Simulation summary

compound & space group & measured & functional & remark & formation enthalpy [eV atom⁻¹] \\
\hline
Cs2ZnSn & Cmcm & - & DFT-r2SCAN & - & -0.26 \\
Ba$_{2}$Mg$_{3}$Ga & No. 166 & - & DFT-PBEsol & - & -0.18 \\
Mn$_{3}$FeAl$_{6}$ & No. 38 & - & DFT-PBEsol & - & -0.24 \\
TaIr$_{2}$In & No. 139 & - & DFT-HSE06 & - & -0.57 \\
CdSc3O & Pm-3m & - & DFT-r2SCAN & - & -1.54 \\
MgBe2F6 & P-31m & - & DFT-PBEsol & - & -3.20 \\
Cu$_{3}$C & No. 182 & - & vdW-DF-C09 & - & 0.62 \\
Ni2AuAg & Fm-3m & - & DFT-PBEsol & - & 0.18 \\
K$_{3}$La$_{2}$TbS$_{6}$ & No. 12 & - & SCAN+rVV10 & doubtful: it includes the strain energy of another functional's geometry & -2.23 \\
MgHfNi$_{4}$ & No. 216 & - & DFT-PBEsol & - & -0.42 \\
TiRu & Cmmm & TiRu (Pm-3m): formation enthalpy = -154 kJ/mol (calorimetry) & RPA@r2SCAN & doubtful: it includes the strain energy of another functional's geometry & -0.37 \\
Ta$_{3}$GaC & No. 63 & - & vdW-DF & doubtful: it includes the strain energy of another functional's geometry & -0.44 \\